Calculated properties

- PbCdSeTe [Amm2]: SevenNet-l3i5 (machine-learned potential) (remark: without LO-TO splitting) highest Γ-point phonon frequency 137 1/cm
- Al2PAs [R3m]: PBEsol (remark: without LO-TO splitting) highest Γ-point phonon frequency 417 1/cm
- Cs3AgO [P63/mmc], -3% biaxial strain in the (10-10) plane, other dimensions held: PBEsol (remark: without LO-TO splitting) highest Γ-point phonon frequency 331 1/cm
- TiTaRuCo5 [Pmm2]: MACE-MPA-0 (machine-learned potential) (remark: without LO-TO splitting) highest Γ-point phonon frequency 252 1/cm
- BaSrPb2O6 [P4/mmm]: MACE-MPA-0 (machine-learned potential) (remark: without LO-TO splitting) highest Γ-point phonon frequency 642 1/cm
- Cd2SSe [P3m1], ε_biax = -1.5% in the (11-20) plane: Stillinger-Weber (force field) (remark: without LO-TO splitting) highest Γ-point phonon frequency 371 1/cm
- 2H-MoTe2 [P63/mmc], uniaxially strained by +1% along [11-20]: r2SCAN+rVV10 (remark: without LO-TO splitting) highest Γ-point phonon frequency 292 1/cm [experiment: unstrained MoTe2 (P63/mmc): highest zone-centre phonon = 290 cm⁻¹ (micro-Raman)]
- Sc4CN3 [Pm-3m]: PET-OMat-S (machine-learned potential) (remark: without LO-TO splitting) highest Γ-point phonon frequency 511 1/cm
- Ga2TeSe [P-6m2], at 3 gigapascals: PBE+D3(BJ) (remark: without LO-TO splitting) highest Γ-point phonon frequency 308 1/cm
- SnScSbS4 [I-4m2]: PET-MAD-S 1.6 (machine-learned potential) (remark: without LO-TO splitting) highest Γ-point phonon frequency 261 1/cm
- LaNi2Ge2 [I4/mmm], +1% uniaxial strain along [001]: PBEsol (remark: without LO-TO splitting) highest Γ-point phonon frequency 244 1/cm
- Na3Bi [Fm-3m]: PW91 (remark: without LO-TO splitting) highest Γ-point phonon frequency 168 1/cm
- AlB2-type VB2 [P6/mmm], -1% biaxial strain in the (0001) plane: MACE-MPA-0 (machine-learned potential) (remark: without LO-TO splitting) highest Γ-point phonon frequency 925 1/cm
- YAl2N3 [P3m1]: r2SCAN (remark: without LO-TO splitting) highest Γ-point phonon frequency 795 1/cm
- ScAl3C3 [P63/mmc], uniaxially strained by -0.5% along [0001]: PBEsol (remark: without LO-TO splitting) highest Γ-point phonon frequency 791 1/cm
- LiAsF4 [C2/m]: PBE+D3(BJ) (remark: without LO-TO splitting) highest Γ-point phonon frequency 452 1/cm
- RbNbO3 [Pm], on the lattice of KNbO3: PBEsol (remark: without LO-TO splitting) highest Γ-point phonon frequency 561 1/cm
- WNbAl6 [C2/m]: PET-OMat-S (machine-learned potential) (remark: without LO-TO splitting) highest Γ-point phonon frequency 367 1/cm
- Sc2InAlN4 [P2/m]: PET-OMAD-S (machine-learned potential) (remark: without LO-TO splitting) highest Γ-point phonon frequency 671 1/cm
- HfMoO5 [Pmn21]: SevenNet-l3i5+D3(BJ) (machine-learned potential) (remark: without LO-TO splitting) highest Γ-point phonon frequency 864 1/cm
- AlBNAs [P-6m2], at 4.5 gigapascals: PET-OMAD-S+D3(BJ) (machine-learned potential) (remark: without LO-TO splitting) highest Γ-point phonon frequency 957 1/cm
- Ge5Si [Imm2], ε_biax = +1% in the (001) plane: r2SCAN (remark: without LO-TO splitting) highest Γ-point phonon frequency 389 1/cm
- Mg2CdZnO4 [P3m1], -2% biaxial strain in the (11-20) plane: PET-OMat-S (machine-learned potential) (remark: without LO-TO splitting) highest Γ-point phonon frequency 614 1/cm
- NaBiTi2O6 [P4mm]: MACE-MPA-0+D3(BJ) (machine-learned potential) (remark: doubtful: it relaxed to a cell whose proportions differ from the given one's by over 8%; without LO-TO splitting) highest Γ-point phonon frequency 761 1/cm